Simulation summary

At the PBEsol level, an aluminum dopant on a nickel site (site 1 of 4) in Fe2PtNi2 in No. 99 (with 25% aluminum) shows a lattice constant a of 2.626 Å, a lattice constant c of 17.42 Å, a mean distance from the doped site to its 12 nearest neighbours of 2.565 Å and a change in volume per atom of 1.573 %.

At the r2SCAN level, a niobium dopant on a vanadium site (site 2 of 2) in V4MoRh5 in No. 123 (with 25% niobium) shows a lattice constant a of 2.746 Å, a lattice constant c of 18.63 Å, a mean distance from the doped site to its 12 nearest neighbours of 2.796 Å and a change in volume per atom of 3.207 %.

At the r2SCAN level, a silicon dopant on a bismuth site in Sr2ZnNBi in No. 11 (1 in every 6 substituted) shows a lattice constant a of 7.190 Å, a lattice constant b of 4.152 Å, a lattice constant c of 8.986 Å, a mean distance from the doped site to its 2 nearest neighbours of 2.406 Å and a change in volume per atom of -1.869 %.

At the PBEsol level, Ni3In in No. 221 shows a lattice constant a of 3.683 Å, a density of 9.669 g/cm³, a mean distance to the nearest neighbour of 2.604 Å and a shortest distance between two atoms of 2.604 Å. Experimentally, it has a = 3.75 Å (powder).

According to r2SCAN, Pt3In8Ga in No. 221 has a lattice constant a of 6.444 Å.

At the HSE06 level, a carbon dopant on an oxygen site (next to 2 Ga and 1 Ta) in wolframite-type GaTaO4 (with 6.25% carbon) shows a lattice constant a of 4.550 Å, a lattice constant b of 5.732 Å, a lattice constant c of 5.021 Å, a mean distance from the doped site to its 3 nearest neighbours of 1.837 Å and a change in volume per atom of 2.934 %.

According to r2SCAN, NaAgO in No. 67 has a lattice constant a of 5.638 Å, a lattice constant b of 6.116 Å and a lattice constant c of 5.315 Å.

According to r2SCAN, a lithium dopant on a gallium site in V6IrGa in No. 200 (1 in every 4 substituted) has a lattice constant a of 4.746 Å, a mean distance from the doped site to its 12 nearest neighbours of 2.663 Å and a change in volume per atom of -0.321 %.

At the r2SCAN level, Cd3Se2Te in No. 44 shows a lattice constant a of 4.441 Å, a lattice constant b of 13.32 Å and a lattice constant c of 6.260 Å.

At the PBEsol level, a (110)-oriented slab of Fe5WSi4 (thickness ≈ 8 Å, indices referred to the ordered cell) shows a lattice constant a of 3.843 Å, a lattice constant b of 14.46 Å, a mean distance to the nearest neighbour of 2.352 Å and a height between the outermost atoms of 6.040 Å.

According to r2SCAN, MgY2Ag in No. 225 has a lattice constant a of 7.427 Å.

At the r2SCAN level, Si substituting for P in NaInP in C2/m (1 in 12) shows a lattice constant a of 10.36 Å, a lattice constant b of 4.153 Å, a lattice constant c of 7.221 Å, a mean distance from the doped site to its 7 nearest neighbours of 2.872 Å and a change in volume per atom of 0.612 %.

According to r2SCAN, Pd2AuIn in P4/mmm has a lattice constant a of 4.141 Å and a lattice constant c of 3.878 Å.

At the rVV10 level, Ti2Sn3SSe9 in P1 shows a lattice constant a of 3.762 Å, a lattice constant b of 7.089 Å and a lattice constant c of 14.73 Å.

At the r2SCAN level, Ca3Pd2As4 in No. 12 shows a lattice constant a of 10.94 Å, a lattice constant b of 4.388 Å and a lattice constant c of 8.259 Å.

According to PBEsol, HfPt2NiSi4 in No. 6 has a lattice constant a of 5.426 Å, a lattice constant b of 3.717 Å and a lattice constant c of 5.836 Å.

At the r2SCAN level, Zr8NO3 in C2/m shows a lattice constant a of 10.38 Å, a lattice constant b of 6.573 Å and a lattice constant c of 7.700 Å.

According to HSE06+D3, P2S3 in No. 14 has a lattice constant a of 4.523 Å, a lattice constant b of 10.02 Å, a lattice constant c of 11.48 Å, a density of 2.188 g/cm³, a mean distance to the nearest neighbour of 2.110 Å and a β of the conventional cell of 112.7 °.

According to PBEsol, a magnesium dopant on a bismuth site (12-fold site) in In5Sn2Bi5 in No. 12 (1 in every 15 substituted) has a lattice constant a of 11.48 Å, a lattice constant b of 5.017 Å, a lattice constant c of 12.78 Å, a mean distance from the doped site to its 12 nearest neighbours of 3.391 Å and a change in volume per atom of -0.832 %.

At the r2SCAN level, Br substituting for O in delafossite CuInO2 in R-3m (1 in 14) shows a lattice constant a of 3.366 Å, a lattice constant c of 17.80 Å, a mean distance from the doped site to its nearest neighbour of 2.126 Å and a change in volume per atom of 5.850 %.

At the r2SCAN level, Hg8STe7 in Fmm2 shows a lattice constant a of 9.192 Å, a lattice constant b of 18.38 Å and a lattice constant c of 12.94 Å.

At the r2SCAN level, Cd3SnS4 in No. 123 shows a lattice constant a of 3.929 Å and a lattice constant c of 11.03 Å.

According to r2SCAN, a titanium dopant on a zirconium site (site 3 of 3) in Hf2Zr6CN7 in No. 2 (1 in every 12 substituted) has a lattice constant a of 3.229 Å, a lattice constant b of 7.224 Å, a lattice constant c of 8.556 Å, a mean distance from the doped site to its 6 nearest neighbours of 2.247 Å and a change in volume per atom of -1.143 %.

According to PBEsol, SrSb2 in P21/m has a lattice constant a of 4.824 Å, a lattice constant b of 4.331 Å and a lattice constant c of 8.938 Å. As measured, it has a = 4.887, b = 4.28, c = 9.177 Å (experimental cell quoted from ICSD entry 52307, on the paper's own axes).